First-principles data

According to HSE06, triclinic Te₂O₂I₇F (space group P1) has a theoretical electronic band gap of 1.95 eV.
At the B1WC level, monoclinic RuAsTe (space group P2₁/c) shows a theoretical minimum vertical band gap of 1.371 eV.
At the r2SCAN level, hexagonal CaAu₃SnGe (calcium gold tin germanide) (space group P-6m2) (remark: without LO-TO splitting) shows a maximum zone-center phonon frequency (no LO-TO splitting) of 168 cm^-1.
According to LDA+SOC, tetragonal Sc₂TiNbGe₂ (scandium titanium niobium germanide) (space group P-4m2) has an average DOS within approximately ±0.2 eV of the Fermi level of 0.881 states/eV per atom.
At the HSE12s level, orthorhombic InB₃Sb₂As₂ (space group Amm2) (remark: without LO-TO splitting) shows a maximum zone-center phonon frequency (no LO-TO splitting) of 633 cm^-1.
At the r2SCAN+SOC level, rhombohedral In₂Ga₃N₃Sb₂ (space group R3m) shows an E_form of -0.08 eV per atom.
At the HSE06 level, orthorhombic In₂Al₂NP₃ (space group Amm2) (-3% biaxial strain in the (001) plane) shows an energy relative to the unstrained structure of 14.54 meV/atom and an average in-plane normal stress (+ tensile, − compressive) of -3.818 GPa.
According to r2SCAN, PtAu2 (space group Cmcm) has a volume per atom of 16.8 A^3/atom.
At the r2SCAN+SOC level, D022 NbPd3 (space group I4/mmm) shows a volume per atom of 15.3 A^3/atom. Measurements on it find a volume of 15.01 Å³/atom (diffraction).
According to r2SCAN, rhombohedral B₇N₆Sb (space group R3m) has an E_form of -0.67 eV per atom.
At the PET-OMAD-S (machine-learned potential) level, monoclinic Mg₂Zn₂Se₃Te (space group Cm) shows a lowest ω_opt(Γ) (< 0 if imaginary) of 45.52 cm^-1.
At the r2SCAN level, monoclinic AlGa₃N₃As (space group Cm) shows a lowest ω_opt(Γ) (< 0 if imaginary) of 81.97 cm^-1.
According to r2SCAN, WZnAl2 (space group I-4m2) (at 10 GPa) has a volume per atom of 13.7 A^3/atom.
At the MS-PBEl level, cubic CdZrCu₄ intermetallic (space group F-43m) shows an E_form of -0.19 eV per atom.
At the PBEsol level, orthorhombic SnSi₃O₈ (space group Cmmm) shows a G_VRH of 161.4 GPa, a VRH Young's modulus of 401.4 GPa, a Voigt-Reuss-Hill Poisson ratio ν_VRH of 0.244, a longitudinal wave speed cL in a polycrystal of 9.612 km/s and a transverse sound velocity vt of the polycrystalline aggregate of 5.595 km/s.
According to MACE-MPA-0 (machine-learned potential), trigonal BaRuNiO₆ (barium ruthenium nickel oxide) (space group P312) has a lowest ω_opt(Γ) (< 0 if imaginary) of -81.95 cm^-1.
According to HSE06, cubic Mn₃ZnC (manganese zinc carbide) (space group Pm-3m) (+2.4% biaxial strain in the (110) plane) (remark: without LO-TO splitting) has a maximum zone-center phonon frequency (no LO-TO splitting) of 613 cm^-1.
At the r2SCAN level, tetragonal Ag₂Co₅ intermetallic (space group I4/mmm) (remark: doubtful: it relaxed to a cell whose proportions differ from the given one's by over 8%) shows a transverse sound velocity vt of the polycrystalline aggregate of 2.553 km/s and a Debye characteristic temperature from elastic data of 363.8 K.
At the PBEsol level, AgCdAlTe3 (space group Cm) shows an effective mass of electrons of 0.08 m₀.
According to HSE06, hexagonal LuSc₃B₈ (lutetium scandium boride) (space group P6/mmm) has a C33 of 405.0 GPa, a C44 of 192.0 GPa, an excess enthalpy over a mechanical mixture of P6/mmm ScB₂ and P6/mmm LuB₂ of 8.879 meV/atom, a Voigt-Reuss-Hill Poisson ratio ν_VRH of 0.111, a longitudinal wave speed cL in a polycrystal of 9.390 km/s and a transverse sound velocity vt of the polycrystalline aggregate of 6.213 km/s.
According to r2SCAN+D4, monoclinic Si₂SeS₃ (space group P2₁) has an E_form of -0.74 eV per atom.
According to PET-OMat-S+D3(BJ) (machine-learned potential), monoclinic HfS₃ (hafnium sulfide) (space group P2₁/m) (+2% uniaxial strain along [100]) has an energy relative to the unstrained structure of 2.728 meV/atom and a σ_uniaxial (tensile > 0) of 2.135 GPa.
At the PBE0 level, orthorhombic TeO₂ (space group Fdd2) (+3% biaxial strain in the (001) plane) shows a theoretical electronic band gap of 4.81 eV. In the lab, unstrained TeO2 (α, P41212) shows an optical gap of 3.75 eV.
At the TM level, orthorhombic Mo₂RuNi intermetallic (space group Pmmm) shows an E_form of 0.04 eV per atom.